Computed values

We ran PBE on a neutral Ru-on-Cu antisite in BaCuRuAs2 in I-4m2 (25-atom cell) and found that its electronic DOS in a window of about ±0.4 eV centered on the Fermi energy is 0.707 states/eV per atom.
When MgZn$_{3}$Cl$_{8}$ (magnesium zinc chloride) in No. 1 is calculated with r2SCAN, the length of lattice vector a is 6.158 angstrom, the lattice parameter b is 6.478 angstrom and the lattice parameter c is 7.829 angstrom.
When the (11-20) surface of L11 CuNi in R-3m (8.7 Å film) is calculated with LDA, the electronic DOS in a window of about ±0.2 eV centered on the Fermi energy is 1.094 states/eV per atom.
When the (11$\bar{2}$0) surface plane of CdHgTe$_{2}$ (cadmium mercury telluride) in No. 156 (4.5 Å thick layer) is calculated with LDA, the E$_{surf}$ is 0.25 J/m².
When the (110) surface plane of zinc-blende ZnTe (4.2 Å thick layer) is calculated with LDA, the E$_{surf}$ is 0.37 J/m². Experiment gives it a surface energy of 0.56 J/m² ((110) face, fracture energy, fracture experiments).
We ran r2SCAN on a (11-20) film of CsMgCl$_{3}$ (cesium magnesium chloride) (slab thickness of about 7 Å, surface indexed in the ordered cell) and found that its ionization potential is 7.11 eV.
We ran PBE on the (11$\bar{2}$0) surface plane of CoAuAl$_{3}$ intermetallic in No. 156 (6.1 Å thick layer) and found that its electronic DOS in a window of about ±0.2 eV centered on the Fermi energy is 0.450 states/eV per atom.
When a neutral Ta vacancy in Nb$_{2}$TaCN$_{2}$ in No. 156 (supercell of 24 atoms) is calculated with r2SCAN, the electronic DOS in a window of about ±0.4 eV centered on the Fermi energy is 0.310 states/eV per atom.
We ran PBE+D3(BJ) on a Bi-on-Se substitution in WSSe in No. 187 (on 1 of 8 sublattice sites) (remark: doubtful: the moment doesn't fit the electron count, so bands are partly filled on this k-mesh) and found that its net spin magnetisation per cell is 0.748 Bohr magnetons and its maximum atom-resolved spin moment is 0.085 Bohr magnetons.
When the (001) surface plane of rutile RuO$_{2}$ (4.7 Å thick layer) is calculated with PBE, the electronic DOS in a window of about ±0.2 eV centered on the Fermi energy is 0.726 states/eV per atom.
When an In-on-Si substitution (next to 3 Ge, 5 Mo and 2 Si) in Mo$_{2}$GeSi$_{3}$ in No. 38 (16.7% In substitution) is calculated with r2SCAN, the electronic DOS in a window of about ±0.4 eV centered on the Fermi energy is 0.259 states/eV per atom.
We ran PBE0@PBE on the (11$\bar{2}$0) surface plane of Cs$_{2}$O (cesium oxide) in No. 166 (6.4 Å thick layer) and found that its calculated E$_{g}$ (direct) is 2.585 eV. In experiments on bulk Cs2O (R-3m), the smallest direct gap is 2.2 eV (powder, 4.2 K, optical absorption).